MoPd₅ (Cmmm) | optB88-vdW | density of states within about 0.2 eV of the Fermi level 0.905 states/eV per atom
Hf₃Rh₅ (Pbam) | DFT-r2SCAN | lattice constant a 5.581 Å | lattice constant b 10.83 Å | lattice constant c 4.267 Å | density 13.52 g/cm³ | mean distance to the nearest neighbour 2.676 Å [observed: a = 5.58, b = 10.73, c = 4.25 Å (diffraction, on the paper's own axes)]
Ge13SiC2 (Cm) | DFT-PBEsol | volume 19 Å³ per atom
C12H36Cl12O6S6Tc3 (P-1), at 3 GPa | DFT-HSE06 | net magnetic moment 0.1 μB per atom
MoPt2Cd (P4/mmm) | DFT-r2SCAN | volume 16 Å³ per atom
Mo₅Cr₃ (Cmmm) | MACE-MPA-0 (machine-learned potential) | formation energy 0.1 eV per atom
TlAu₂PO₄ (I4̄2m) | DFT-PBEsol | volume 15 Å³ per atom
PtCo₄Ni₃ (Pmm2), biaxially strained by -1% in the (010) plane | DFT-PBEsol | net magnetic moment 1.1 μB per atom
InGaF₆ (R3̄) | DFT-PBEsol | formation energy -2.6 eV per atom
Mn₅P₃ (I4/mcm) | DFT-PBEsol | volume 11 Å³ per atom
Ti₂TaOs (P4/mmm) | DFT-PBEsol | calculated band gap 0.0 eV
BAsH₅Br (Cmc2₁) | MS0 | median energy of the optical transitions 9.258 eV
TaAl₈ (I4/mmm) | DFT (LDA) | density of states within about 0.2 eV of the Fermi level 0.565 states/eV per atom
CoTa₂Ge₂ (C2/m) | DFT-PBEsol | density of states within about 0.2 eV of the Fermi level 0.612 states/eV per atom
RuAl₂ (I4/mmm), [110] axis strained by +2%, remaining dimensions unchanged | DFT-r2SCAN | reflectance at 589 nm 42.62 % | refractive index at 589 nm 4.577 | extinction coefficient at 589 nm 0.895 | refractive index at 193 nm 2.334 | extinction coefficient at 193 nm 2.586
Ga2Te5 (I4/m) | mBJ | hole mass (harmonic mean over directions) 0.532 m_e